NbScO4 (Cmmm) by AM05 -> volume 12.0 Å³/atom
A15-type V3Ge by MACE-MPA-0 (machine-learned potential) -> volume 13.1 Å³/atom [experimental value: volume = 13.61 Å³/atom (diffraction)]
WC-type NbN, -1.6% biaxial strain in the (10-10) plane by DFT (PBE) -> volume 10.7 Å³/atom [experimental value: unstrained NbN (P-6m2): volume = 10.44 Å³/atom (diffraction)]
η-Hf3N2, +2% uniaxial strain along [0001] by DFT (PBE) -> volume 14.1 Å³/atom
SnSi3CGe3 (Cm), -1.5% biaxial strain in the (001) plane by PET-MAD-S 1.6 (machine-learned potential) -> volume 19.3 Å³/atom
NbScBa2O6 (P4/mmm) by DFT (PBEsol) -> volume 13.8 Å³/atom
AlB3N2As2 (P3m1) by rev-vdW-DF2 -> volume 11.7 Å³/atom
SrAsFeCrO6 (R3) by PET-OMat-S (machine-learned potential) -> volume 12.5 Å³/atom
ordered CdSe0.5Te0.5 (P-4m2) by DFT (PBEsol) -> volume 31.2 Å³/atom
MoSSe (P3m1), +0.75% biaxial strain in the (0001) plane by PBE+D3(BJ) -> volume 18.7 Å³/atom
Sr2Cu3O4Br2 (I4/mmm), +1% uniaxial strain along [001] by DFT (PBEsol) -> volume 18.2 Å³/atom [experimental value: unstrained Sr2Cu3O4Br2 (I4/mmm): volume = 18.22 Å³/atom (diffraction)]
Sn2Ni3Sb2 (C2/m), -3% uniaxial strain along [001] by MACE-MPA-0 (machine-learned potential) -> volume 18.3 Å³/atom
ordered HfSe1.5Te0.5 (P-3m1) by PBE+D3(BJ) -> volume 25.2 Å³/atom
Pd3NiGe4 (Pm), at 5 GPa by PET-OMat-S (machine-learned potential) -> volume 15.3 Å³/atom
double perovskite InAgCs2Br6 (Fm-3m), at 6 GPa by DFT (PBEsol) -> volume 28.2 Å³/atom
YSc2N3 (P-3m1) by MACE-MPA-0 (machine-learned potential) -> volume 12.6 Å³/atom